Computed values

CdHgSTe (No. 156), neutral Te antisite on the S site (Te<sub>S</sub>), 36 atoms/cell by GGA-PBE → calculated gap between filled and empty levels 0.000 eV
TaNbS2Se2 (P-6m2), neutral Nb vacancy, 24-atom cell, from the pure elements by PBE+D3(BJ) → formation energy 5.91 eV
cadmium antimonide (CdSb) (No. 61) by MACE-MPA-0+D3(BJ) (machine-learned potential) → formation energy 0.00 eV/atom; vs observed: formation enthalpy -15.1 kJ/mol (298 K)
BiSbTe3 (P21/m) by PBEsol+D3(BJ) (remark: doubtful: the gap is so narrow that the bands may be crossed or inverted) → calculated band gap 0.10 eV
yttrium nickel borocarbide (YNi<sub>2</sub>B<sub>2</sub>C) (No. 139) by GGA-PBE → lattice constant a 3.545 Å, lattice constant c 10.41 Å; vs observed: a = 3.533 Å (diffraction)
tetragonal LaC2 (I4/mmm) by PET-OMAD-S (machine-learned potential) → formation energy 0.05 eV/atom; vs observed: formation enthalpy -17 kcal/mol (298 K)
hafnium monosilicide (HfSi) (No. 194), (10-10)-oriented surface, 12.9 Å slab by GGA-PBE → surface energy 1.34 J/m2
tungsten disulfide (WS<sub>2</sub>) (No. 194), ultrathin sheet, 1 layer thick by rev-vdW-DF2 → formation energy -0.92 eV/atom
Bi<sub>2</sub>Sb<sub>2</sub>As<sub>3</sub>Br<sub>3</sub> (No. 8), ultrathin sheet, layer count 2 by PBE+D3(BJ) → mean distance to the nearest neighbour 2.715 Å, height between the outermost atoms 18.51 Å, mean spacing of the layers 9.561 Å
(110) Nb<sub>3</sub>Mo<sub>4</sub> surface (No. 12), 9.2 Å slab by r2SCAN meta-GGA (remark: doubtful: it includes the strain energy of another functional's geometry) → surface energy 3.18 J/m2
diplatinum silicide (Pt<sub>2</sub>Si) (No. 139) by GGA-PBEsol (remark: doubtful: it includes the strain energy of another functional's geometry) → formation energy -0.74 eV/atom; vs observed: formation enthalpy -213.4 kJ/mol
PdNiGeSi (Pmn21), (100) surface, 3.5 Å film by GGA-PBE → mean distance to the nearest neighbour 2.271 Å, distance between the film's outermost nuclei 2.225 Å, shortest distance between two atoms 2.192 Å
TaNbVN<sub>3</sub> (No. 38), C-on-N substitution (C<sub>N</sub>) (next to 2 Ta and 4 V), with 6.67% carbon by r2SCAN meta-GGA → lattice constant a 2.813 Å, lattice constant b 2.899 Å, lattice constant c 14.96 Å, mean distance from the doped site to its 6 nearest neighbours 2.162 Å, change in volume per atom 0.297 %
Zintl phase sodium thallide by GGA-PBE → volume 28.4 Å³/atom; vs observed: volume 26.19 Å³/atom (diffraction)
strontium disilicide (SrSi<sub>2</sub>) (No. 141), (110)-oriented surface, 7.7 Å slab by DFT-LDA → work function 3.55 eV
zinc-blende SiGe (F-43m), (110) surface, 9.9 Å film, hydrogen-capped by GGA-PBE → ionization energy 4.55 eV
(11-20) ordered Mg<sub>0.5</sub>Zn<sub>0.5</sub>Se surface (No. 160), 4.1 Å slab by GGA-PBEsol → electron affinity 3.39 eV
LaBN<sub>2</sub> (No. 2), neutral B-site vacancy (V<sub>B</sub>) (site 1 of 3), 24 atoms/cell by HSE06@PBE → calculated widest gap near the Fermi level 1.604 eV, calculated gap between filled and empty levels 0.569 eV, net spin moment of the cell 1 μB, largest spin moment on one atom 0.117 μB
(0001) ε-indium(III) sulfide surface, 5.8 Å slab by PW91 → ionization energy 5.92 eV
(11-20) PdPtF<sub>6</sub> surface (No. 148), 13.2 Å slab by r2SCAN meta-GGA → electron affinity 8.26 eV
Re<sub>3</sub>Ni, thin film exposing the (0001) face, thickness ≈ 9 Å, Pd substituted for the outermost Ni by GGA-PBE → work function 5.30 eV
CoCrS<sub>2</sub>Br<sub>2</sub> (No. 25) by r2SCAN meta-GGA → net magnetic moment 0.50 μB/atom
Si<sub>5</sub>CGe<sub>4</sub> (No. 119), Ga-on-Si substitution (Ga<sub>Si</sub>) (site 3 of 3), with 20% gallium by GGA-PBE (remark: doubtful) → density of states within about 0.4 eV of the Fermi level 0.169 states/eV per atom
(0001) corundum-type gallium(III) oxide surface, 9.0 Å slab by MACE-MPA-0+D3(BJ) (machine-learned potential) → surface energy 1.36 J/m2
Y2Mn2O7 (Fd-3m), neutral Y vacancy, 44-atom cell by GGA-PBEsol → net spin moment of the cell 21 μB, largest spin moment on one atom 2.408 μB
Sn4S6TeSe (Cm) by PBE+D3 → mean electron effective mass 0.37 m_e
NbSnS<sub>4</sub> (No. 10) by PBE+D3(BJ) → lattice constant a 5.590 Å, lattice constant b 3.507 Å, lattice constant c 6.442 Å, density 4.468 g/cm³, mean distance to the nearest neighbour 2.491 Å, β of the conventional cell 90.66 °
(100) ScAuGe surface (No. 129), 11.9 Å slab by GGA-PBE → work function 3.75 eV
ZrNb<sub>3</sub>C<sub>4</sub> (No. 166), Sc-on-Nb substitution (Sc<sub>Nb</sub>) (site 2 of 2), 1-in-12 replacement by GGA-PBE → substitution energy -0.65 eV
CoCuAl<sub>2</sub> (No. 123) by GGA-PBEsol → net magnetic moment 0.08 μB/atom
PdPtSTe (No. 160), ultrathin sheet, layer count 2 by r2SCAN meta-GGA (remark: doubtful) → work function 5.73 eV
(10-10) Ta<sub>2</sub>NbP<sub>3</sub> surface (No. 189), 14.8 Å slab by r2SCAN meta-GGA → calculated band gap 0.00 eV